Co4 Fe5 Ni1 (No. 123), (110) facet, 4.0 Å thin film | WC | near-Fermi-level density of states (DOS, window half-width ≈ 0.2 eV): 0.754 states/eV per atom | spin polarisation in the vicinity of the Fermi level: -50.35 % | maximum atom-resolved spin moment: 2.958 μ_B
Al2 Rh1 Ru1 (No. 123), neutral Rh antisite on the Ru site (RhRu), 32-atom simulation cell | GGA-PBEsol | mean outward NN displacement Δr around the defect: 0.014 Å | greatest distance moved by any host atom: 0.015 Å
GaAl5AsP5 (Pmm2) | GFN1-xTB (tight binding) | cell volume per atom: 21.6 Å³ per atom
WMoSe4 (Pm), sheet, 4 layers | HSE06@PBE | computed lowest direct band-gap energy E_dir: 1.658 eV [observed: bulk WMoSe4 (alloy, P63/mmc): smallest direct gap 1.6 eV (80 K, reflectance)]
Cu3 Na1 Se4 Ti1 (No. 215) | GGA-PBE | computed max. energy gap near EF: 1.358 eV | computed HOMO-LUMO gap: 1.358 eV
B1 P1 (No. 194), substitutional Si impurity at the P site (SiP), substituted fraction x = 1/18 | rev-vdW-DF2 | a-axis length: 3.221 Å | cell length c: 7.042 Å | average nearest-neighbor distance at the 3-coordinate dopant site: 1.922 Å | per-atom volume change ΔV/V0: -0.021 %
La1 Ni1 Si1 (No. 109), (110) facet, 7.3 Å thin film | r²SCAN | near-Fermi-level density of states (DOS, window half-width ≈ 0.2 eV): 0.637 states/eV per atom
wurtzite MgO (P63mc), neutral O vacancy, 36-atom cell, Mg-rich | GGA-PBEsol | formation energy E_f: 0.82 eV
Hf1 O4 Sn1 (No. 115), substitutional Ta impurity at the Sn site (TaSn), substituted fraction x = 1/4 | SCAN (remark: doubtful) | total magnetic moment per cell: 0.000 μ_B | maximum atom-resolved spin moment: 0.000 μ_B
Co2 Fe1 Si6 (No. 164) | PET-OMat-S (machine-learned potential) | minimum optical phonon frequency ω_min at the Γ point (imaginary modes negative): 100.8 cm-1
rutile HfO2, (001) facet, 6.4 Å thin film | GGA-PBE | valence band maximum below the vacuum level: 6.44 eV
Co1 Ni1 Si2 Ti2 (No. 31), neutral Si vacancy (VSi) (next to 1 Co, 3 Ni and 5 Ti), 24-atom simulation cell | GGA-PBE | mean outward NN displacement Δr around the defect: -0.067 Å | greatest distance moved by any host atom: 0.176 Å